Ti2ZnN [R-3m, No. 166] / OFR2 / calculated electronic band gap: 0.00 eV
Cd2ZnHgTe4 [Pmm2, No. 25] / HSE06 / calculated electronic band gap: 1.13 eV
hexagonal Al4SiC4, at 1.5 GPa / B1WC / calculated electronic band gap: 2.05 eV; vs experiment: Al4SiC4 (hexagonal wurtzite-type Al4SiC4, P63mc) at ambient pressure: band gap = 2.5 eV (phase modulated spectroscopic ellipsometry)
Pb2Sb2S3Po2 [P-3m1, No. 164] / rVV10 (remark: doubtful: the gap is so narrow that the bands may be crossed or inverted) / calculated electronic band gap: 0.04 eV
W3VS6Se2 [P3m1], at 2 GPa / HSE03 / calculated electronic band gap: 0.00 eV
Mg3Al2P4 [C2/c, No. 15], at 6 GPa / optB86b-vdW / calculated electronic band gap: 1.20 eV
Rh2Pt4In7Sn [Pm], +0.8% uniaxial strain along [100] / r2SCAN+SOC / calculated electronic band gap: 0.00 eV
K3Ag2AuAs2 [C2/m, No. 12], +1.2% biaxial strain in the (001) plane / r2SCAN / calculated electronic band gap: 1.25 eV
HfTi3O8 [Cm], +1% biaxial strain in the (001) plane / PBEsol / calculated electronic band gap: 2.26 eV
KBaAs [P-62m, No. 189] / r2SCAN / calculated electronic band gap: 0.96 eV
SnReS2Se2 [P-3m1, No. 164] / LDA (VWN) / calculated electronic band gap: 0.00 eV
Cd3SnSe4 [I-42m] / PBE0-1/3 / calculated electronic band gap: 2.65 eV
Zn6Te5Se [I222, No. 23] / HSE06 / calculated electronic band gap: 1.30 eV
Cs2WF5 [P4/mmm, No. 123] / HSE06 (remark: doubtful: a missing or small moment may come from starting with too little spin, or none) / calculated electronic band gap: 0.00 eV
Al4B3As7 [R3m, No. 160], on the lattice of Ga4B3As7 / r2SCAN / calculated electronic band gap: 0.78 eV
TiFePtZn [F-43m, No. 216] / HSEsol (remark: doubtful) / calculated electronic band gap: 0.60 eV
Pt4Ag3 [R3, No. 146] / HSE06 / calculated electronic band gap: 0.00 eV
SnPt3S8 [C2/m], on the lattice of SnPt3Se8 / optB88-vdW / calculated electronic band gap: 0.79 eV
Mo4IrRhAl6 [P-3m1, No. 164] / PBEsol / calculated electronic band gap: 0.00 eV
α-YSF [P4/nmm] / HSE06 / calculated electronic band gap: 2.24 eV
Cs2HfO3 [P21/c, No. 14] / DD-RSH-CAM / calculated electronic band gap: 6.36 eV
Ru2Mn [P-3m1, No. 164] / HSE06 (remark: not the ground state) / calculated electronic band gap: 0.00 eV
C12H16CdN2S8 [C2/m, No. 12], +0.8% biaxial strain in the (010) plane / HSE06+D3(BJ) / calculated electronic band gap: 2.39 eV
InAl3S4 [P63mc, No. 186], +2% biaxial strain in the (0001) plane / N12-SX / calculated electronic band gap: 2.16 eV